crystal & space group & case & method & V/N [Å3/atom] & lab value \\
\hline
In4NAs3 & Pmm2, #25 & biaxial ε∥ = +1%, (010) plane & DFT (LDA) & 24.1 & - \\
TiV2 & Fd-3m, #227 & - & PET-OMat-S (machine-learned potential) & 15.0 & - \\
zirconium silicon sulfide & P4/nmm, #129 & +1.6% uniaxial strain parallel to [100] & DFT (r2SCAN) & 17.2 & unstrained ZrSiS (P4/nmm): volume 16.86 Å³/atom (diffraction) \\
ordered Si0.5Sn0.5 & Ama2, #40 & - & DFT (LDA) & 25.8 & - \\
Hf2Ta3C5 & R-3m & +0.5% uniaxial strain along [1-100] & DFT (PBEsol) & 11.5 & - \\
GaAlP2 & P-4m2 & -1% biaxial strain in the (001) plane & revPBE & 21.2 & - \\
SbO2 & I41/amd & - & SevenNet-l3i5 (machine-learned potential) & 15.7 & SbO2 (Pna21): volume 12.81 Å³/atom (diffraction) \\
ordered Cu2Sb0.5As0.5 & P4mm, #99 & - & MACE-MPA-0 (machine-learned potential) & 15.5 & - \\